Simulation summary

| formula | space group | case | experimental value | functional | remark | result |
|---|---|---|---|---|---|---|
| MgSn5O6 | #156 | - | - | MACE-MPA-0 (machine-learned potential) | doubtful: it relaxed to a cell whose proportions differ from the given one's by over 8%; without LO-TO splitting | highest Γ-point phonon frequency 545 cm^-1 |
| ordered Ge0.5Si2Sn0.5C2 | #44 | - | - | MACE-MPA-0 (machine-learned potential) | without LO-TO splitting | highest Γ-point phonon frequency 732 cm^-1 |
| δ-niobium mononitride | - | - | - | PET-OMat-S (machine-learned potential) | without LO-TO splitting | highest Γ-point phonon frequency 329 cm^-1 |
| ordered Ga0.5Al0.5NO4 | #5 | -1.6% (001) biaxial strain | - | mBJ | - | theoretical smallest direct gap 6.985 eV |
| MgZn | P-6m2 | - | MgZn (oP4 (AuCd type), Pmma): band gap = 0 eV (a metal, no gap) | PBE | - | theoretical band gap 0.00 eV |
| Zn6AlBi | #166 | - | - | LDA | - | DOS within ~0.2 eV of EF 0.363 states/eV per atom |
| CoAgInSb | #31 | - | - | PET-OMat-S (machine-learned potential) | without LO-TO splitting | highest Γ-point phonon frequency 232 cm^-1 |
| V3O4 | #227 | +2.4% (001) biaxial strain | - | PBEsol | doubtful: the cells may be in different spin or electronic states, so their differences needn't come from the stated change | d_min(V–first shell) 1.925 Å |
| MnFeNi2 | #47 | - | - | PBE | - | theoretical band gap 0.00 eV |
| ordered InSe0.5S0.5 | #187 | +3% (0001) biaxial strain | - | HSE06 | - | theoretical band gap 0.78 eV |
| Heusler LiAg2Sn | - | - | - | WC | - | DOS within ~0.2 eV of EF 0.228 states/eV per atom; mean carrier speed at the Fermi energy 12.13 10⁵ m/s |
| ordered Hf0.75Zr0.25O2 | #25 | [001] axis strained uniaxially by +1% | - | LDA | doubtful | hole effective mass (harmonic mean over directions) 1.219 m_e |
| Co6PtNi | #187 | - | - | EAM (force field) | - | elastic stiffness constant C44 66.70 GPa; ν (Hill average) 0.349; longitudinal wave velocity of the polycrystalline aggregate 5.059 km/s; polycrystalline transverse sound velocity 2.433 km/s; Debye temperature derived from elastic moduli 362.4 K |
| PbFe2TiO6 | #146 | +0.5% (0001) biaxial strain | - | PBE+U | - | magnetization M 0.00 μB per atom |
| PbSiCl6 | P312 | +2.25% shear strain between [11-20] and [0001] | - | r2SCAN | doubtful | hole effective mass (harmonic mean over directions) 2.761 m_e |
| BiP6 | #12 | - | - | PBEsol | - | DOS within ~0.2 eV of EF 0.404 states/eV per atom |
| Cu2InAlS4 | P-3m1 | - | - | SevenNet-l3i5 (machine-learned potential) | - | mean atomic volume 21.1 Å³/atom |
| ordered W0.5Mo0.5N | #12 | - | - | PBEsol | - | cell length a 12.40 Å; cell length b 2.830 Å; lattice parameter c 7.520 Å; D_calc 12.93 g/cm³; average nearest-neighbor distance ⟨dNN⟩ 2.158 Å; lattice parameter β (conventional cell) 116.0 deg |
| In2GaN3 | #139 | - | - | PBE | doubtful: the gap is so narrow that the bands may be inverted | hole effective mass (harmonic mean over directions) 0.969 m_e |
| BaSbPO2 | #123 | - | - | r2SCAN | - | formation energy -1.21 eV per atom |
| Li2NbBiS6 | #148 | - | - | MACE-MPA-0 (machine-learned potential) | doubtful: it relaxed to a cell whose proportions differ from the given one's by over 8% | VRH shear modulus G 14.90 GPa; Hill Young's modulus EH 39.36 GPa; elastic stiffness constant C11 58.59 GPa; elastic stiffness constant C12 23.14 GPa; elastic stiffness constant C13 29.70 GPa; elastic stiffness constant C33 47.68 GPa |
| ordered Mg0.75Zn0.25O | #221 | [110] axis strained uniaxially by +0.5% | - | PBE+D3 | - | mean atomic volume 9.8 Å³/atom |
| ordered Sr0.5Ba0.5RuO3 | #123 | - | - | PBE | doubtful | DOS within ~0.2 eV of EF 0.475 states/eV per atom; maximum site-projected spin moment 1.178 μB |
| La2RuAlO6 | Fm-3m | - | - | PBE | doubtful: it includes the strain energy of another functional's geometry | formation energy -2.68 eV per atom |
| tetragonal barium titanium oxide | - | - | electronic permittivity = 5.76 (approximate, square of visible refractive index 2.4), refractive index = 2.39 (single crystal, wavelength not explicitly stated), size of the birefringence = 0.055 (tetragonal, single crystal, at 589 nm, 298 K) | r2SCAN | - | wavenumber of the lowest-lying optical phonon at the Brillouin zone centre (negative if imaginary) -127.6 cm^-1; average ε∞ 5.460; static refractive index n(0) averaged over directions 2.337; optical birefringence (extraordinary minus ordinary) -0.152 |
| AlTiO3 | #156 | - | - | PBE+D3(BJ) | - | maximum site-projected spin moment 0.814 μB |
| PbCdS2 | #140 | - | - | r2SCAN | - | formation energy -0.58 eV per atom |
| sphalerite (zinc(II) sulfide) | - | [001], [110] shear strain component = +2.4% | - | PET-MAD-S 1.6+D3(BJ) (machine-learned potential) | - | strain-induced change in total energy 1.619 meV/atom; shear stress 1.141 GPa |
| magnesium tetrahydroaluminate | - | atomically thin sheet, biaxial strain ε∥ = +1% | - | HSE06 | - | theoretical smallest direct gap 6.018 eV |
| Sr3Fe2O5 | #71 | +1% (001) biaxial strain | - | MACE-MPA-0 (machine-learned potential) | - | mean atomic volume 15.4 Å³/atom |
| 1T-SnSe2 | P-3m1 | +2% biaxial strain in the (0001) plane | - | PBEsol+D3(BJ) | without LO-TO splitting | highest Γ-point phonon frequency 229 cm^-1 |
| NbGa3 | I4/mmm | - | volume = 15.65 Å³/atom (293 K, diffraction) | PBE | - | mean atomic volume 16.1 Å³/atom |